Calculations on Ni₂GaAl₄ (space group No. 166) with DFT (r2SCAN) yield an occupation n_3p per Al atom of 2.1 and a barycentre of the filled part of the Al 3p band referenced to the Fermi energy of -3.54 eV.
With DFT (r2SCAN), we obtain for ordered PtSb₀.₅As₀.₅ (space group No. 156) a minimum Pt–As interatomic distance of 2.44 Å and a minimum Pt–Sb interatomic distance of 2.57 Å.
Calculations on BaZn₂Hf₂O₇ (space group No. 139) with DFT (r2SCAN) yield a calculated electronic band gap of 3.56 eV.
With r2SCAN+U, we obtain for ZnMo₂O₄ (space group No. 1) an energy above the hull (EAH) of 75 meV atom⁻¹ and a ρ of 6.42 g/cc.
Calculations on Mg₂In₂Sn₃ (space group No. 65) with DFT (r2SCAN) yield a shortest In–In distance of 2.99 Å, a minimum Mg–In interatomic distance of 3.16 Å, a minimum In–Sn interatomic distance of 3.19 Å and a shortest Sn–Sn distance of 3.27 Å.
With DFT (r2SCAN), we obtain for La₂Co₂Al (space group No. 15) an occupation n_5d per La atom of 2.4, a barycentre of the filled part of the La 5d band referenced to the Fermi energy of -2.03 eV, an occupation n_4f per La atom of 0.2, a barycentre of the filled part of the La 4f band referenced to the Fermi energy of -1.32 eV, an occupation n_3d per Co atom of 7.9 and a barycentre of the filled part of the Co 3d band referenced to the Fermi energy of -1.68 eV.
With DFT (r2SCAN), we obtain for SmAgAs₂ (space group No. 62) a real permittivity ε′ at 633 nm of 11 and an imaginary permittivity ε″ at 633 nm of 18.
Calculations on Rb₂PbSn₂S₄ (space group No. 12) with hybrid DFT (HSE06) yield a calculated smallest direct gap of 1.40 eV, a calculated E_gap with SO coupling of 1.24 eV and a calculated smallest direct gap including spin–orbit coupling (SOC) of 1.30 eV.
Calculations on VW (space group No. 65) with DFT (r2SCAN) yield a V 3d partial density of states at the Fermi level per eV per V atom of 1.19 and a W 5d partial density of states at the Fermi level per eV per W atom of 0.41.
With r2SCAN+rVV10, we obtain for Rb₄P₃ (space group No. 63) a density-of-states mass of conduction electrons of 2.6 m_e, an effective density of states at the conduction band edge at room temperature of 1.1e+20 cm^-3, an energy offset of the next same-spin conduction band of 0.00 eV, an effective mass of holes of 2.9 m_e, a density of states effective mass of holes of 3.8 m_e and an effective density of states in the valence band at room temperature of 1.8e+20 cm^-3.
Calculations on Ra₂LuPuO₆ (space group No. 225) with DFT (r2SCAN) yield a magnetic moment per atom of 0.00 μB/atom.
With r2SCAN+rVV10 shifted to the HSE06 gap, we obtain for Cs₃Ag₃Ta₂S₈ (space group No. 5) a long-wavelength refractive index of 2.17, a high-frequency relative permittivity of 4.71, a n(589 nm) of 2.28, a birefringence in the long-wavelength limit of 0.088, a birefringence at 589 nm of 0.100 and a V-number of 13.
With DFT (r2SCAN), we obtain for Nb2VW3Mo6 (space group Immm) a heat of formation of -0.07 eV atom⁻¹.
With r2SCAN+rVV10, we obtain for LiCaI₃ (space group No. 11) a K0 of 12 GPa.
With r2SCAN+rVV10, we obtain for RaMnBi₂ (space group No. 139) a calculated electronic band gap of 0.00 eV.
Calculations on Mn3Fe (space group Pmm2) with DFT (r2SCAN) yield a volume per atom of 13.8 Å^3/atom.
With r2SCAN shifted to the HSE06 gap, we obtain for Na₃Y₂InO₆ (space group No. 12) a photon energy at which the direct absorption coefficient reaches 1 μm⁻¹ of 4.91 eV, a calculated onset energy in excess of the band gap Eg of 0.16 eV, a photon energy at which the direct absorption coefficient reaches 10 μm⁻¹ of 5.39 eV, a direct optical absorption coefficient α at λ = 589 nm of 0.00 per μm and an ideal solar cell efficiency for a 0.5 μm thick absorber with direct absorption only of 0.0 %.
With DFT (r2SCAN), we obtain for Ca8Pd2Au (space group Cm) a calculated E_gap with SO coupling of 0.00 eV.
With DFT (r2SCAN), we obtain for La₂Rh₃IrSi₄ (space group No. 115) a hyperbolic bandwidth of 0.00 eV and a mean imaginary dielectric constant ε₂ due to interband transitions at wavelengths of 800 to 2500 nm of 37.
With DFT (r2SCAN), we obtain for orthorhombic Cr₃C₂ a K0 of 233 GPa. When it is measured, the bulk modulus is 292 GPa (powder, synchrotron XRD in a diamond anvil cell to 44.5 GPa).
Calculations on HfAu6Zn6 (space group P6/mmm) with DFT (r2SCAN) yield a mean Bader basin volume V_Bader of Hf of 14.4 Å^3, a mean Bader basin volume V_Bader of Au of 21.1 Å^3 and a mean Bader basin volume V_Bader of Zn of 11.4 Å^3.
With r2SCAN+rVV10, we obtain for NaLi₂LaBr₆ (space group No. 146) an energy distance from the lowest conduction band to the next of 0.04 eV, an effective mass of holes of 4.4 m_e, a density of states effective mass of holes of 5.1 m_e, an effective density of states in the valence band at room temperature of 2.9e+20 cm^-3 and an energy separation between the two highest valence bands of 0.01 eV.
Calculations on Cs₂Rb₂IrO₄ (space group No. 12) with hybrid DFT (HSE06) yield a calculated smallest direct gap of 2.38 eV.
Calculations on Mg₃RuO₆ (space group No. 148) with DFT (r2SCAN) yield a volume per atom of 10.7 Å^3/atom.